Simulation summary

Sn6SiGe3 (space group Imm2), at 0.5 GPa by GGA-PBEsol → DOS near E_F (about ±0.2 eV) 0.109 states/eV per atom
Pt₂ZrLaGe₂ (space group No. 164) by GGA-PBEsol → DOS near E_F (about ±0.2 eV) 0.495 states/eV per atom
Cu₂USi₂ (space group No. 129), ε_biax = +2% in the (100) plane by HSE06 → DOS near E_F (about ±0.2 eV) 0.225 states/eV per atom, spin polarization around the Fermi energy 20.77 %, max. atomic spin moment m_s 2.017 Bohr magnetons; vs experimental value: unstrained Cu2USi2 (I4/mmm): ordered moment 2 μB (for U, neutron powder diffraction)
Pt₃OsY₂Si₄ (space group No. 115), (001) in-plane biaxial strain of +2.4%, no out-of-plane cell relaxation by HSE06 → DOS near E_F (about ±0.2 eV) 0.244 states/eV per atom, E(ε) − E(0) 23.62 meV/atom, ⟨σ_∥⟩ (tension positive) 8.859 GPa
Al₂La₆NO (space group No. 225) by revTPSS (remark: doubtful) → DOS near E_F (about ±0.2 eV) 0.450 states/eV per atom
Ir₂SrSi₂ (space group No. 139), uniaxial strain ε = +3% along [100] by HSEsol → DOS near E_F (about ±0.2 eV) 0.205 states/eV per atom
Ta3CoBi (space group P21/m), on the lattice of Zr3CoBi by LDA → DOS near E_F (about ±0.2 eV) 0.924 states/eV per atom
Cu₇Nb (space group No. 225) by AM05 → DOS near E_F (about ±0.2 eV) 0.700 states/eV per atom, spin polarization around the Fermi energy 22.12 %, max. atomic spin moment m_s 0.969 Bohr magnetons
Al₃Cu₂Sc (space group No. 191), in the unit cell of YCu₂Al₃ by PBEsol+U → DOS near E_F (about ±0.2 eV) 0.313 states/eV per atom
CdAg₇ (space group No. 69) by rMS-RPBEl → DOS near E_F (about ±0.2 eV) 0.266 states/eV per atom
PdS (space group No. 194) by r²SCAN → DOS near E_F (about ±0.2 eV) 0.468 states/eV per atom, average Fermi velocity 4.043 10⁵ m/s, C11 135.4 GPa, C12 150.9 GPa, C13 113.8 GPa, C33 209.4 GPa
V6IrCo (space group I4/mmm) by rMS-RPBEl → DOS near E_F (about ±0.2 eV) 0.929 states/eV per atom, spin polarization around the Fermi energy 30.52 %, max. atomic spin moment m_s 1.314 Bohr magnetons
AgPtF₆ (space group No. 148), at a pressure of 8 GPa by GGA-PBEsol → DOS near E_F (about ±0.2 eV) 0.877 states/eV per atom
Y2Fe2In (space group Cmmm), +1.6% biaxial strain in the (010) plane, other dimensions held by vdW-DF-cx → DOS near E_F (about ±0.2 eV) 0.932 states/eV per atom
PdCrP (space group No. 189), up-up-down spin configuration by rVV10 → DOS near E_F (about ±0.2 eV) 0.739 states/eV per atom, spin polarization around the Fermi energy -6.65 %, max. atomic spin moment m_s 2.778 Bohr magnetons, total energy with respect to the solution started from parallel spins 146.8 meV per Cr atom
Ga₅FeOs₄ (space group No. 123) by r²SCAN → DOS near E_F (about ±0.2 eV) 0.674 states/eV per atom, spin polarization around the Fermi energy -18.12 %, max. atomic spin moment m_s 2.167 Bohr magnetons
Pb₃Au₂ (space group No. 194), ε_biax = -0.5% in the (0001) plane by LDA → DOS near E_F (about ±0.2 eV) 0.489 states/eV per atom
CoMn₂Si (space group No. 216) by GGA-PBEsol → DOS near E_F (about ±0.2 eV) 0.772 states/eV per atom, average Fermi velocity 1.355 10⁵ m/s, spin polarization around the Fermi energy 97.55 %, max. atomic spin moment m_s 2.495 Bohr magnetons
PdPtCaGe₂ (space group No. 119) by HSE06 → DOS near E_F (about ±0.2 eV) 0.424 states/eV per atom
WCaAs₃ (space group No. 12), in the unit cell of BaWAs₃ by GGA-PBEsol → DOS near E_F (about ±0.2 eV) 0.480 states/eV per atom
AgNi₄Ca₂Sb₃ (space group No. 115), in the unit cell of Ca₂Pd₄AgSb₃ by HISS+SOC (remark: doubtful) → DOS near E_F (about ±0.2 eV) 0.411 states/eV per atom
CuMnHf₄ (space group No. 123), uniaxial strain ε = +1% along [100] by MS-B86bl → DOS near E_F (about ±0.2 eV) 0.961 states/eV per atom, max. atomic spin moment m_s 0.000 Bohr magnetons
AgPt₂Ru₃ (space group No. 8), ε_biax = +0.5% in the (001) plane by GGA-PBEsol → DOS near E_F (about ±0.2 eV) 1.153 states/eV per atom, E(ε) − E(0) 1.143 meV/atom, ⟨σ_∥⟩ (tension positive) 2.557 GPa
Cu₃Se₂ (space group No. 155), at a pressure of 16 GPa by GGA-PBEsol → DOS near E_F (about ±0.2 eV) 0.734 states/eV per atom